{"compound": "CaAlSi", "space_group": "P63/mmc", "system": "no spin", "method": "r²SCAN", "mean atomic volume [Å³/atom]": 22.1}
{"compound": "Zn3V2O8", "space_group": "R-3m", "method": "r²SCAN", "mean atomic volume [Å³/atom]": 11.0}
{"compound": "murashkoite (iron monophosphide)", "method": "r²SCAN", "mean atomic volume [Å³/atom]": 11.3, "experiment": "volume 11.80 Å³/atom (diffraction)"}
{"compound": "CaCr₄Al₈", "space_group": "I4/mmm, No. 139", "method": "r²SCAN", "mean atomic volume [Å³/atom]": 16.6}
{"compound": "Li₃TcO₅", "space_group": "P2₁/m, No. 11", "method": "r2SCAN+rVV10", "mean atomic volume [Å³/atom]": 11.0}
{"compound": "LiNiP", "space_group": "P4/nmm", "method": "r2SCAN+rVV10", "mean atomic volume [Å³/atom]": 13.1}
{"compound": "Cu₃TaTe₂Se₂", "space_group": "Cmm2, No. 35", "method": "HSE06+D3", "mean atomic volume [Å³/atom]": 23.1}
{"compound": "epsilon-dititanium nitride", "space_group": "P4₂/mnm, No. 136", "method": "r²SCAN", "mean atomic volume [Å³/atom]": 12.3, "experiment": "volume 12.37 Å³/atom (diffraction)"}
{"compound": "Hf₂Ni", "space_group": "I4/mcm, No. 140", "method": "r²SCAN", "mean atomic volume [Å³/atom]": 17.7, "experiment": "volume 17.95 Å³/atom (diffraction)"}
{"compound": "KGaH2", "space_group": "P3121", "method": "r²SCAN", "mean atomic volume [Å³/atom]": 18.2}
{"compound": "Sr2Bi2S5", "space_group": "P-3m1", "method": "r2SCAN+rVV10", "mean atomic volume [Å³/atom]": 26.6}
{"compound": "calcium nitride (Ca₃N₂)", "space_group": "P3̄m1, No. 164", "method": "r²SCAN", "mean atomic volume [Å³/atom]": 17.1}
{"compound": "Ba₂PtAu", "space_group": "Fm3̄m, No. 225", "system": "no spin", "method": "GGA-PBE", "mean atomic volume [Å³/atom]": 30.2}
{"compound": "NdNiRuSb₂", "space_group": "P4/nmm, No. 129", "method": "r²SCAN", "mean atomic volume [Å³/atom]": 20.3}
{"compound": "Ni3GaSb", "space_group": "P-6m2", "method": "r²SCAN", "mean atomic volume [Å³/atom]": 13.8}
{"compound": "MgAl₆SiC₄O₄", "space_group": "F4̄3m, No. 216", "method": "r²SCAN", "mean atomic volume [Å³/atom]": 11.1}